Simulation summary

| formula | symmetry | system | functional | remark | result | experimental value |
|---|---|---|---|---|---|---|
| W$_{3}$Ta$_{2}$C$_{2}$N$_{3}$ | P3m1 | - | MACE-MPA-0 (machine-learned potential) | - | average volume per atom 10 Å³/atom | - |
| AlNb$_{3}$ZrN$_{5}$ | Imm2 | on the lattice of ZrNb3CrN5 | WC | - | theoretical E$_{g}$ 0.0 eV | - |
| Ru$_{3}$Nb | I4/mmm | -3.6% uniaxial strain along [001] | MS1 | - | electronic DOS in a window of about ±0.2 eV centered on the Fermi energy 1.043 states/eV per atom; average Fermi velocity 4.522 10⁵ m/s; E$_{strain}$ 15.91 meV/atom; uniaxial tensile stress (negative in compression) -9.080 GPa | - |
| Ni$_{2}$CoTiGe$_{2}$ | P4mm | - | PBEsol | doubtful: the cell is unstable against strain in DFT | B$_{0}$ 164 GPa | - |
| B2 MoW | - | -1% biaxial strain in the (001) plane | SevenNet-0 (machine-learned potential) | - | average volume per atom 16 Å³/atom | - |
| face-centered cubic Ag | - | +0.75% biaxial strain in the (110) plane | MS-B86bl | - | electronic DOS in a window of about ±0.2 eV centered on the Fermi energy 0.265 states/eV per atom; average Fermi velocity 14.27 10⁵ m/s; E$_{strain}$ 0.790 meV/atom; mean in-plane stress σ$_{∥}$ (positive = tensile) 1.164 GPa | - |
| CdMgCs$_{4}$Ge$_{2}$ | C2/m | - | r²SCAN | - | B$_{0}$ 13 GPa | - |
| InNi$_{3}$ | P6$_{3}$/mmc | -2.4% uniaxial strain along [0001] | LDA | - | total magnetic moment per atom 0.1 μB per atom | - |
| In$_{2}$Cu$_{2}$SSe$_{3}$ | P1 | - | HSEsol | - | theoretical min. direct gap 0.762 eV | CuInSe1.5S0.5 (alloy, I-42d): band gap = 1.1 eV (film, 295 K, optical transmission) |
| CaCu$_{3}$Te$_{4}$ | P$\bar{4}$3m | - | SevenNet-l3i5 (machine-learned potential) | - | average volume per atom 27 Å³/atom | - |
| Ga$_{2}$AuPSe$_{2}$ | I$\bar{4}$m2 | - | PBEsol | without LO-TO splitting | maximum zone-center phonon frequency (no LO-TO splitting) 344 cm⁻¹ | - |
| Cu$_{3}$Sr | R$\bar{3}$m | - | PET-OMat-S (machine-learned potential) | - | formation energy from the elements -0.1 eV atom⁻¹ | - |
| BAl$_{4}$PSb$_{4}$ | R3m | - | PBEsol | - | average volume per atom 25 Å³/atom | - |
| IrSr$_{2}$ | C2/m | - | r2SCAN-L | - | average volume per atom 32 Å³/atom | - |
| Ag$_{2}$O | R$\bar{3}$m | +2.4% biaxial strain in the (0001) plane | SOGGA11 | - | average volume per atom 15 Å³/atom | unstrained Ag2O (Pn-3m): volume = 17.98 Å³/atom (diffraction) |
| LaY3Co2In2 | Cm | +1% biaxial strain in the (001) plane | WC | - | electronic DOS in a window of about ±0.2 eV centered on the Fermi energy 0.721 states/eV per atom | - |
| MgBi2O6 | P-421m | - | MACE-MPA-0 (machine-learned potential) | - | frequency of the lowest Γ-point optical mode (negative values denote imaginary frequencies) 61.22 cm⁻¹ | - |
| C$_{20}$H$_{13}$Br$_{2}$N | P$\bar{1}$ | - | r2SCAN+D3(BJ) | - | theoretical min. direct gap 3.087 eV | - |
| 2H-AlP | - | - | GW (G₀W₀@PBEsol) | - | theoretical E$_{g}$ 2.7 eV | AlP (zincblende, F-43m): band gap = 2.45 eV (298 K, indirect) |
| 6H-ZnS | - | +3% uniaxial strain along [11-20] | SevenNet-l3i5 (machine-learned potential) | - | E$_{strain}$ 4.422 meV/atom; uniaxial tensile stress (negative in compression) 2.314 GPa | - |
| ZrPtNi3Pd | Cc | - | r²SCAN | - | formation energy from the elements -0.5 eV atom⁻¹ | - |
| PtCo$_{3}$Fe$_{3}$Mn | P4mm | - | PET-OMat-S (machine-learned potential) | not the ground state | average volume per atom 12 Å³/atom | - |
| TiHf$_{4}$Se$_{5}$Te$_{5}$ | P3m1 | -1.5% uniaxial strain along [1-100] | r2SCAN+rVV10 | - | theoretical E$_{g}$ 0.0 eV | - |
| Zn$_{8}$SeTe$_{7}$ | Pmm2 | - | PBEsol | - | electron effective mass m* 0.09 m₀ | - |
| hexagonal GaMn$_{3}$ | - | - | r²SCAN | - | transverse elastic wave velocity in the polycrystal 3.025 km/s; Θ$_{D}$ (elastic) 404.1 K | - |
| In$_{5}$Au$_{3}$Ag$_{3}$Pd | P3m1 | - | HSEsol | - | electronic DOS in a window of about ±0.4 eV centered on the Fermi energy 0.316 states/eV per atom | - |
| Mn2AuCuN | P4/mmm | - | WC | - | total magnetic moment per atom 0.0 μB per atom | - |
| Ni$_{3}$CoSi$_{4}$ | Pmc2$_{1}$ | -4.5% biaxial strain in the (001) plane, other dimensions held | PBEsol | - | theoretical E$_{g}$ 0.0 eV | - |
| SnLu$_{2}$Se | R$\bar{3}$m | - | PET-OMat-S (machine-learned potential) | - | B$_{0}$ 63 GPa | - |
| NaAu3ZrTe4 | P-42m | -1.2% biaxial strain in the (100) plane | HSE06 | - | lattice constant c 7.021 Å; density ρ 7.387 g/cm^3; mean NN distance 2.783 Å; shortest Zr nearest-neighbour distance 2.811 Å; longest Zr bond length in the first coordination shell 3.157 Å; out-of-plane strain normal to (100) 1.188 % | - |
| Cr$_{3}$Sr$_{2}$O$_{5}$ | Cmmm | - | LDA | - | total magnetic moment per atom 1.0 μB per atom | - |
| RhCaO | P4$_{2}$/mmc | on the lattice of CaRhN | LDA | - | electronic DOS in a window of about ±0.2 eV centered on the Fermi energy 0.592 states/eV per atom | - |